Compound  Space group  System  Functional  Result  experimental value
VBO₄  P3₁21  element: V  PBEsol, harmonic  lowest Γ-point optical phonon frequency (PBEsol, negative if imaginary) 44 cm-1; PBEsol maximum zone-center phonon frequency without the nonanalytic term 1115 cm-1; lowest phonon frequency at cell-doubling q-points (PBEsol, negative if imaginary) 39 cm-1; most negative phonon frequency (PBEsol, 0 if no imaginary modes) 0 cm-1; highest phonon frequency calculated with PBEsol 1127 cm-1; PBEsol mean phonon frequency ⟨ω⟩ 522 cm-1  -
villiaumite (sodium fluoride)  -  -  PBEsol, harmonic  lowest Γ-point optical phonon frequency (PBEsol, negative if imaginary) 240 cm-1; PBEsol maximum zone-center phonon frequency without the nonanalytic term 240 cm-1; lowest phonon frequency at cell-doubling q-points (PBEsol, negative if imaginary) 141 cm-1; most negative phonon frequency (PBEsol, 0 if no imaginary modes) 0 cm-1; highest phonon frequency calculated with PBEsol 401 cm-1; PBEsol mean phonon frequency ⟨ω⟩ 218 cm-1  highest zone-centre phonon 250.5 cm⁻¹
rock-salt titanium monocarbide  Fm3̄m  -  PBEsol, harmonic  lowest Γ-point optical phonon frequency (PBEsol, negative if imaginary) 542 cm-1; PBEsol maximum zone-center phonon frequency without the nonanalytic term 542 cm-1; lowest phonon frequency at cell-doubling q-points (PBEsol, negative if imaginary) 270 cm-1; most negative phonon frequency (PBEsol, 0 if no imaginary modes) 0 cm-1; highest phonon frequency calculated with PBEsol 732 cm-1; PBEsol mean phonon frequency ⟨ω⟩ 456 cm-1  -
perovskite lanthanum hafnium oxynitride  -  -  PBEsol, harmonic  lowest Γ-point optical phonon frequency (PBEsol, negative if imaginary) 70 cm-1; PBEsol maximum zone-center phonon frequency without the nonanalytic term 778 cm-1; lowest phonon frequency at cell-doubling q-points (PBEsol, negative if imaginary) 54 cm-1; most negative phonon frequency (PBEsol, 0 if no imaginary modes) 0 cm-1; highest phonon frequency calculated with PBEsol 778 cm-1; PBEsol mean phonon frequency ⟨ω⟩ 299 cm-1  -
YPdGa6  P4/mmm  element: Y  PBEsol, harmonic  lowest Γ-point optical phonon frequency (PBEsol, negative if imaginary) 38 cm-1; PBEsol maximum zone-center phonon frequency without the nonanalytic term 280 cm-1; lowest phonon frequency at cell-doubling q-points (PBEsol, negative if imaginary) -36 cm-1; most negative phonon frequency (PBEsol, 0 if no imaginary modes) -36 cm-1; highest phonon frequency calculated with PBEsol 288 cm-1  -